Computed values

Crystal, Space group, System, Functional, Result, measured
Sr₂Ca₂As₂O, "Cmm2, No. 35", (100) plane strained biaxially by +2%, r2SCAN, cell parameter a 6.566 Å; lattice parameter b 16.23 Å; length of lattice vector c 6.815 Å; density 3.854 g/cm³; ⟨dNN⟩ 2.690 Å; shortest Sr–neighbor distance in the first coordination shell 2.433 Å, -
Ni₅Ga₃, "Cmmm, No. 65", "ε_[001] = -1%, uniaxial", PBEsol, cell parameter a 6.709 Å; lattice parameter b 7.432 Å; length of lattice vector c 3.658 Å; density 9.151 g/cm³; ⟨dNN⟩ 2.433 Å; shortest Ni–neighbor distance in the first coordination shell 2.378 Å, "Ni5Ga3 (Cmmm): a = 6.72, b = 7.53, c = 3.77 Å (diffraction, on the paper's own axes)"